Computed values

| Formula | Symmetry | System | Method | Remark | Result | measured |
|---|---|---|---|---|---|---|
| Pt₂B | Pnnm, no. 58 | - | DFT-HSE06 | - | lowest zone-center optical phonon frequency (negative if imaginary) 72.10 cm-1 | - |
| Ba₂InPO₆ | Fm-3m, no. 225 | - | DFT-PBEsol | without LO-TO splitting | ω_max(Γ) 738 cm-1 | - |
| rock-salt magnesium monoxide | - | +1% uniaxial strain along [001] | DFT (LDA) | - | computed lowest direct bandgap 4.945 eV | unstrained MgO (Fm-3m): band gap = 7.8 eV |
| AgTaCl₆ | R-3, no. 148 | - | DFT-HSE06 | - | cell length a 6.500 angstrom; unit-cell edge length c 17.61 angstrom; density 3.877 g/cm^3; average nearest-neighbor distance ⟨dNN⟩ 2.410 angstrom; minimum distance from Cl to its nearest neighbors 2.355 angstrom; longest Cl bond length in the first coordination shell 2.355 angstrom | - |
| VPdGa2 | P4/mmm | - | PET-OMat-S (machine-learned potential) | - | V/N 14.6 Å3/atom | - |
| Y₃LuO₆ | P3m1, no. 156 | - | DFT-r2SCAN | - | V/N 13.3 Å3/atom | - |
| MgV₂S₆ | C2/m, no. 12 | - | PBEsol+DMFT | - | computed bandgap 0.83 eV | - |
| MnCrAlB₂ | C2/m, no. 12 | - | DFT-r2SCAN | - | formation energy from the elements -0.39 eV per atom | - |
| SrSbH | R3m | - | DFT-r2SCAN | - | V/N 26.7 Å3/atom | - |
| AgScZr₂ | P4mm, no. 99 | - | DFT-r2SCAN | - | ρ(300 K) 97.5 μΩ cm | - |
| Ti3HfCu2 | P4/mmm | - | DFT-PBEsol | without LO-TO splitting | ω_max(Γ) 243 cm-1 | - |
| B₂Ga₂Al₃P₇ | R3m, no. 160 | - | optB88-vdW | - | electron effective mass m* 0.23 mₑ | - |
| CdHgSeTe | I212121 | - | PET-MAD-S 1.6+D3(BJ) (machine-learned potential) | - | V/N 31.7 Å3/atom | - |
| WGeSi | I4mm, no. 107 | - | TPSS | - | average DOS within approximately ±0.2 eV of the Fermi level 0.151 states/eV per atom; average Fermi velocity 5.141 10⁵ m/s | - |
| Sr2AgAuPd2Si4 | C222 | - | DFT-r2SCAN | - | computed bandgap 0.00 eV | - |
| 2H delafossite silver aluminium oxide | - | - | PBEsol on HSE06 bands+SOC | - | isotropic average of the electron mobility at T = 300 K 99.56 cm²/(V s); basal-plane electron mobility at 300 K 59.65 cm²/(V s); μe,∥c (300 K) 179.4 cm²/(V s) | - |